Calculated properties

| Crystal | Space group | Case | Functional | Remark | Result | expt. |
|---|---|---|---|---|---|---|
| Sc$_{4}$SnC$_{2}$Sb | #187 | - | HSE12s | - | density of states within about 0.2 eV of the Fermi level 0.282 states/eV per atom | - |
| HfTi$_{2}$Ga$_{3}$ | #164 | - | r2SCAN+D3(BJ) | - | density of states within about 0.2 eV of the Fermi level 0.805 states/eV per atom | - |
| hexagonal Pd$_{2}$Ge | - | sheared by +5.4% between the [0001] and [11$\bar{2}$0] axes | SG4 | - | density of states within about 0.2 eV of the Fermi level 0.242 states/eV per atom; energy relative to the unstrained cell 12.42 meV/atom; shear stress 4.966 GPa | - |
| MoPAs | #36 | - | r2SCAN+rVV10 | - | density of states within about 0.2 eV of the Fermi level 0.160 states/eV per atom | - |
| Ti2PdAgAl2 | P-6m2 | - | SCAN+rVV10 | - | density of states within about 0.2 eV of the Fermi level 0.774 states/eV per atom | - |
| Ba$_{2}$NiCuAs$_{2}$ | #187 | - | optB86b-vdW | - | density of states within about 0.2 eV of the Fermi level 0.539 states/eV per atom | - |
| ScNb$_{2}$Si | #123 | constrained to the ScNb$_{2}$Al lattice | optB88-vdW | - | density of states within about 0.2 eV of the Fermi level 0.868 states/eV per atom | - |
| Rh$_{2}$CuInB | #123 | - | OFR2 | - | density of states within about 0.2 eV of the Fermi level 0.257 states/eV per atom | - |
| WRu | #221 | - | DFT (LDA) | - | density of states within about 0.2 eV of the Fermi level 2.085 states/eV per atom; mean Fermi velocity 3.322 10⁵ m/s; largest spin moment on one atom 0.003 μB | - |
| CaZn$_{2}$GaAl | #44 | constrained to the LaZn$_{2}$GaAl lattice | MS2 | - | density of states within about 0.2 eV of the Fermi level 0.322 states/eV per atom | - |
| CdN$_{2}$ | #191 | - | MVS | - | density of states within about 0.2 eV of the Fermi level 0.211 states/eV per atom; mean Fermi velocity 4.198 10⁵ m/s | - |
| Co$_{2}$CuAl | #225 | - | revTPSS | - | density of states within about 0.2 eV of the Fermi level 1.107 states/eV per atom; mean Fermi velocity 2.228 10⁵ m/s; spin polarisation near the Fermi level -76.50 %; largest spin moment on one atom 0.642 μB | - |
| ScPd5S | P4/mmm | - | DFT-PBEsol | doubtful: the average over energy may be far from the value at the Fermi level itself, and can even change the other way | density of states within about 0.2 eV of the Fermi level 0.459 states/eV per atom | - |
| Ir$_{3}$Ga | #123 | - | DFT-PBEsol | - | density of states within about 0.2 eV of the Fermi level 0.831 states/eV per atom; mean Fermi velocity 4.436 10⁵ m/s; shear modulus (Hill average) 113.2 GPa; Young's modulus (Hill average) 301.4 GPa; elastic constant C11 557.8 GPa; elastic constant C12 145.5 GPa | - |
| Nb$_{5}$Fe | #123 | -0.8% biaxial strain parallel to (001) | PBEsol+SOC | - | density of states within about 0.2 eV of the Fermi level 0.992 states/eV per atom; largest spin moment on one atom 1.115 μB; largest orbital moment on one atom, in size 0.031 μB | - |
| TiVGe | #129 | sheared by +3.6% between the [001] and [110] axes | DFT-r2SCAN | - | density of states within about 0.2 eV of the Fermi level 0.534 states/eV per atom; Drude plasma energy (mean over directions) 3.796 eV; resistivity times mean free path, ρλ (mean over directions) 13.80 10⁻¹⁶ Ω m²; energy relative to the unstrained cell 5.652 meV/atom; shear stress 3.361 GPa | - |
| Mn$_{2}$AlB$_{2}$ MAB phase | - | - | PBEsol+SOC | - | density of states within about 0.2 eV of the Fermi level 0.545 states/eV per atom; largest spin moment on one atom 0.421 μB; largest orbital moment on one atom, in size 0.003 μB | ordered moment 0.71 μB (for Mn, 1.6 K, neutron powder diffraction) |
| PdGe$_{2}$ | #58 | - | HISS | - | density of states within about 0.2 eV of the Fermi level 0.267 states/eV per atom | - |
| BaCuInSn | R3m | - | DFT-HSE06 | - | density of states within about 0.2 eV of the Fermi level 0.401 states/eV per atom; mean Fermi velocity 4.470 10⁵ m/s | - |
| HfTa2N | P4/nmm | - | DFT (LDA) | - | density of states within about 0.2 eV of the Fermi level 0.665 states/eV per atom | - |
| Au3In | P4/mmm | - | DFT (LDA) | - | density of states within about 0.2 eV of the Fermi level 0.386 states/eV per atom; mean Fermi velocity 9.650 10⁵ m/s | - |
| PtPdSe$_{4}$ | #12 | -0.75% biaxial strain parallel to (100) | r2SCAN+D3(BJ) | - | density of states within about 0.2 eV of the Fermi level 0.300 states/eV per atom; energy relative to the unstrained cell 1.170 meV/atom; mean in-plane stress, positive in tension -1.272 GPa | - |
| TiTaCu | P4/nmm | at 9 GPa | DFT-r2SCAN | - | density of states within about 0.2 eV of the Fermi level 0.850 states/eV per atom | - |
| InGa$_{3}$BAs$_{5}$ | #160 | - | DFT-r2SCAN | - | density of states within about 0.2 eV of the Fermi level 0.026 states/eV per atom | - |
| TiNbC | #166 | - | DFT-PBEsol | - | density of states within about 0.2 eV of the Fermi level 0.650 states/eV per atom; Drude plasma energy (mean over directions) 3.542 eV; Drude plasma energy (in the basal plane) 3.811 eV; Drude plasma energy (along c) 2.933 eV; resistivity times mean free path, ρλ (mean over directions) 13.95 10⁻¹⁶ Ω m²; resistivity times mean free path, ρλ (in the basal plane) 12.31 10⁻¹⁶ Ω m² | - |
| Ta$_{2}$Si | #140 | - | DFT-r2SCAN | - | density of states within about 0.2 eV of the Fermi level 0.499 states/eV per atom | - |
| BaVN3 | Cmcm | at 8 GPa | N12 | - | density of states within about 0.2 eV of the Fermi level 0.242 states/eV per atom | - |
| V$_{3}$W$_{2}$Al | #123 | - | DFT-PBEsol | - | density of states within about 0.2 eV of the Fermi level 0.751 states/eV per atom; shear modulus (Hill average) 87.25 GPa; Young's modulus (Hill average) 230.0 GPa; elastic constant C11 358.3 GPa; elastic constant C12 158.3 GPa; elastic constant C13 136.9 GPa | - |
| TaSe$_{2}$ | #166 | (0001) in-plane biaxial strain of +3%, no out-of-plane cell relaxation | rVV10 | - | density of states within about 0.2 eV of the Fermi level 0.671 states/eV per atom; mean Fermi velocity 4.113 10⁵ m/s; energy relative to the unstrained cell 17.65 meV/atom; mean in-plane stress, positive in tension 3.766 GPa | - |
| B2 RhAl | - | -2% biaxial strain parallel to (111) | SCAN | - | density of states within about 0.2 eV of the Fermi level 0.222 states/eV per atom; mean Fermi velocity 6.247 10⁵ m/s; energy relative to the unstrained cell 15.29 meV/atom; mean in-plane stress, positive in tension -9.537 GPa | - |
| ZrTaAl | #74 | - | r2SCAN+SOC | - | density of states within about 0.2 eV of the Fermi level 0.883 states/eV per atom | - |
| VRhSb | #216 | under 2.5 GPa pressure | r2SCAN+SOC | - | density of states within about 0.2 eV of the Fermi level 0.694 states/eV per atom; largest spin moment on one atom 1.250 μB; largest orbital moment on one atom, in size 0.021 μB | - |